PET-MAD-S 1.6 (machine-learned potential) gives AuAg (P4/nmm) a volume of 17.8 A^3/atom.
DFT (PBEsol) predicts that Nb7Ge (I4/mmm) has a volume of 17.1 A^3/atom.
AM05 predicts that SrAlBr6 (Fm-3m) has a volume of 40.5 A^3/atom.
r2SCAN meta-GGA gives FeCu3Ni3 (I4mm) a volume of 11.1 A^3/atom.
r2SCAN+D3(BJ) predicts that Nb2MoWSe8 (Pm) (-1% biaxial strain in the (001) plane) has a volume of 20.8 A^3/atom.
rVV10 predicts that Ta4MoSSe9 (R3m) ((0001) in-plane biaxial strain of -1.2%) has a volume of 21.8 A^3/atom.
r2SCAN meta-GGA predicts that YbPdAs (P-62m) (at 4 GPa) (remark: doubtful: the pseudopotential, basis or grid may have caused an error) has a volume of 18.1 A^3/atom.
SevenNet-l3i5 (machine-learned potential) gives KNp2S6 (Immm) a volume of 24.0 A^3/atom.
rev-vdW-DF2 predicts that ordered Mo0.75W0.25Se2 (Pm) has a volume of 20.6 A^3/atom.
MACE-MPA-0 (machine-learned potential) predicts that ScGeIO6 (P312) (remark: doubtful: the cell's symmetry or starting geometry may have kept it from a lower structure) has a volume of 13.8 A^3/atom.
DFT (PBEsol) predicts that Cs (cesium) (Im-3m) has a volume of 108.5 A^3/atom. Measurements on Cs (Im-3m) find a volume of 110.45 Å³/atom (5 K, diffraction).
r2SCAN+rVV10 gives C7H6N4O (P-1) a volume of 10.1 A^3/atom.